First-principles data

According to r²SCAN, Sc15IrC8 [P3m1] (remark: the magnetic order is undecided) has a largest atomic moment of 0.11 μB, a magnetisation of 0.01 T and a size of the spin polarisation at Fermi level of 50 %.

According to HSE06, NiIn7V8O32 [C2/m, #12] (remark: the magnetic order is undecided) has a largest atomic moment of 0.92 μB and a magnetisation of 0.02 T.

According to HSE06, Zr8Ge7MoO32 [I-4, #82] (remark: the magnetic order is undecided) has a largest atomic moment of 0.98 μB and a magnetisation of 0.05 T.

At the r²SCAN level, MnCo2Al4 [R-3m] shows a largest atomic moment of 3.17 μB, a magnetisation of 0.00 T, a size of the spin polarisation at Fermi level of 0.00 % and a lead of parallel spins over the best other order of -15 meV per magnetic atom.

According to r²SCAN, Y15MoPt16P16 [Fmm2] has a largest atomic moment of 1.89 μB, a magnetisation of 0.00 T, a size of the spin polarisation at Fermi level of 0.00 % and a lead of parallel spins over the best other order of -12 meV per magnetic atom.

According to r²SCAN, Y6O [Pnma, #62] has a largest atomic moment of 0.16 μB, a magnetisation of 0.00 T, a size of the spin polarisation at Fermi level of 0.00 % and a lead of parallel spins over the best other order of -21 meV per magnetic atom.

According to r²SCAN, Ca7Ge3N2 [I4/mmm, #139] has a largest atomic moment of 0.55 μB, a magnetisation of 0.00 T, a size of the spin polarisation at Fermi level of 0.00 % and a lead of parallel spins over the best other order of -55 meV per magnetic atom.

At the r²SCAN level, RuZn3 [I4/mmm, #139] shows a largest atomic moment of 0.72 μB, a magnetisation of 0.00 T, a size of the spin polarisation at Fermi level of 0.00 % and a lead of parallel spins over the best other order of -10 meV per magnetic atom.

At the r²SCAN level, LaCrO3 [R-3c] shows a largest atomic moment of 2.32 μB, a magnetisation of 0.00 T and a lead of parallel spins over the best other order of -85 meV per magnetic atom. Measurements on LaCrO3 (Pnma) find an ordered moment of 2.45 μB (for Cr, 4.2 K).

At the HSE06 level, GaNbV2O8 [Cm, #8] (remark: the magnetic order is undecided) shows a largest atomic moment of 0.75 μB, a magnetisation of 0.16 T and a lead of parallel spins over the best other order of 0.0 meV per magnetic atom.

According to r²SCAN, Cu2MnSiTe4 [I-42m, #121] has a largest atomic moment of 4.36 μB, a magnetisation of 0.00 T and a lead of parallel spins over the best other order of -8 meV per magnetic atom.

According to r2SCAN+rVV10, chromium silicon telluride [R-3, #148] has a largest atomic moment of 3.20 μB, a magnetisation of 0.25 T and a lead of parallel spins over the best other order of 1 meV per magnetic atom. In experiments on CrSiTe3 (R-3), the ordered moment is 2.86 μB (layered rhombohedral, single crystal, for Cr, 2 K, dc magnetization) and the saturation moment per atom is 0.572 μB (single crystal, 2 K, SQUID magnetometry).

According to r²SCAN, Cu2CdO3 [Pmmn, #59] has a largest atomic moment of 0.53 μB, a magnetisation of 0.00 T and a lead of parallel spins over the best other order of -115 meV per magnetic atom.

According to r2SCAN+rVV10, MoZn16Sn15Sb16As16 [P1, #1] (remark: the magnetic order is undecided) has a largest atomic moment of 1.34 μB, a magnetisation of 0.01 T and a lead of parallel spins over the best other order of -1 meV per magnetic atom.

At the r²SCAN level, Y2CoC [Immm, #71] shows a largest atomic moment of 1.11 μB, a magnetisation of 0.00 T, a size of the spin polarisation at Fermi level of 0.00 % and a lead of parallel spins over the best other order of -42 meV per magnetic atom.

At the r²SCAN level, Cr2B3 [Cmcm, #63] shows a largest atomic moment of 1.62 μB, a magnetisation of 0.00 T and a size of the spin polarisation at Fermi level of 0.00 %.

According to r²SCAN, Hf6In2N [P-3m1] (remark: the magnetic order is undecided) has a largest atomic moment of 0.07 μB, a magnetisation of 0.08 T, a size of the spin polarisation at Fermi level of 30 % and a lead of parallel spins over the best other order of 2 meV per magnetic atom.

At the r²SCAN level, NbFeAl [Cmcm, #63] shows a largest atomic moment of 2.41 μB, a magnetisation of 0.00 T, a size of the spin polarisation at Fermi level of 0.00 % and a lead of parallel spins over the best other order of -16 meV per magnetic atom.

According to r2SCAN+U, MnFeSiO5 [Pnnm, #58] has a largest atomic moment of 3.90 μB, a magnetisation of 0.00 T and a lead of parallel spins over the best other order of -56 meV per magnetic atom.

At the r²SCAN level, FeCo4Ga [C2/m, #12] shows a largest atomic moment of 3.01 μB, a magnetisation of 1.68 T, a size of the spin polarisation at Fermi level of 58 % and a lead of parallel spins over the best other order of 51 meV per magnetic atom.

At the r²SCAN level, Yb3Fe5O12 [Ia-3d, #230] shows a largest atomic moment of 3.82 μB, a magnetisation of 0.10 T and a lead of parallel spins over the best other order of -186 meV per magnetic atom. Experimentally, it has a saturation magnetisation of 0.15 T (garnet, 293 K).

At the r2SCAN+U level, FeTiO3 [Cc] shows a largest atomic moment of 3.40 μB, a magnetisation of 0.00 T and a lead of parallel spins over the best other order of -22 meV per magnetic atom. Experimentally, FeTiO3 (R-3) has an ordered moment of 4 μB (for Fe, approximate, neutron diffraction).

At the r²SCAN level, ScMn6Sn6 [P6/mmm, #191] (remark: the magnetic order is undecided) shows a largest atomic moment of 3.59 μB, a magnetisation of 0.00 T, a size of the spin polarisation at Fermi level of 0.00 % and a lead of parallel spins over the best other order of -2 meV per magnetic atom. When it is measured, the ordered moment is 2.19 μB (for Mn, 2 K, neutron diffraction).

At the r²SCAN level, Gd3InO [Pm-3m, #221] shows a largest atomic moment of 7.04 μB, a magnetisation of 0.00 T, a size of the spin polarisation at Fermi level of 0.00 % and a lead of parallel spins over the best other order of -17 meV per magnetic atom.